Computed values

Ir₂MoTiY (I4̄m2); r²SCAN; density of states within about 0.2 eV of the Fermi level 0.642 states/eV per atom; Drude plasma energy (mean over directions) 3.800 eV; Drude plasma energy (in the basal plane) 4.050 eV; Drude plasma energy (along c) 3.243 eV; resistivity times mean free path, ρλ (mean over directions) 14.04 10⁻¹⁶ Ω m²; resistivity times mean free path, ρλ (in the basal plane) 12.43 10⁻¹⁶ Ω m²
BiSSbTe₂ (Cm); r²SCAN+D3(BJ); lattice constant a 20.29 Å; lattice constant b 4.200 Å; lattice constant c 7.299 Å; density 6.650 g/cm³; mean distance to the nearest neighbour 2.892 Å; β of the conventional cell 97.04 °
MgCd3Zn2Se6 (P3m1), +0.8% biaxial strain in the (11-20) plane; HSE06; computed band gap 1.7 eV
Au₂Cu₂Mg₂ScZr (P4̄m2); rSCAN; density of states within about 0.2 eV of the Fermi level 0.556 states/eV per atom
Rb2Na2HgP2 (R-3m); GGA-PBEsol (remark: doubtful); static dielectric constant 9
NbP₂ (C2/m), +0.5% biaxial strain in the (001) plane; HSE06 (remark: doubtful: the cell isn't fully relaxed); computed band gap 0.0 eV
NaCl-type GaTe, -1% uniaxial strain along [111]; r²SCAN; density of states within about 0.2 eV of the Fermi level 0.391 states/eV per atom; mean Fermi velocity 11.49 10⁵ m/s; energy relative to the unstrained cell 0.372 meV/atom; uniaxial stress, positive in tension -0.559 GPa
Au₂HgSnTe₄ (I4̄2m); HSE06; volume 33 Å³ per atom
TaPt (Cmcm); PET-OMAD-S (machine-learned potential); lowest optical phonon at the zone centre (negative if imaginary) 87.28 cm⁻¹
Ag2AlGaS2Te2 (P1); BEEF-vdW; computed band gap 0.9 eV
r-BN (R3m), at 3 GPa; TASK; computed band gap 5.5 eV [measured: BN (3-layer polytype, R3m) at ambient pressure: optical gap = 5.95 eV (8 K, micro-photoluminescence)]
MoNiRu₂ (P4/mmm); HSE03; computed band gap 0.0 eV